MoS2 (P63/mmc): calculated and measured properties

Cohesive energy: calculated: r2SCAN+rVV10 5.02 eV/atom; DFT-r2SCAN 4.82 eV/atom | expt.: 5.13 eV per atom (heats of formation)
Static dielectric constant: calculated: DFT (LDA) 12.9 | expt.: 6.28 (2H, single crystal, along c, 298 K, derived from single-oscillator fit, infrared reflectance); 15.4 (2H, in the basal plane, infrared reflectivity)
Formation energy: calculated: r2SCAN+D4 -0.976 eV/atom; r2SCAN+rVV10 -0.968 eV/atom; DFT-r2SCAN -0.977 eV/atom; HSE06+D3 -0.971 eV/atom; DFT (LDA) -1.016 eV/atom | expt.: -275.4 kJ/mol, or -0.9514 eV/atom (formation enthalpy, 298 K); -65.8 kcal/mol, or -0.951 eV/atom (formation enthalpy, 298 K); -276.1 kJ/mol, or -0.9539 eV/atom (formation enthalpy, single crystal, 298 K); -271.8 kJ/mol, or -0.939 eV/atom (formation enthalpy, molybdenite, 298.15 K)
Highest zone-center phonon (calculated without LO-TO splitting): calculated: DFT (LDA) 475 cm⁻¹ | expt.: 470 cm⁻¹ (300 K, infrared reflectivity)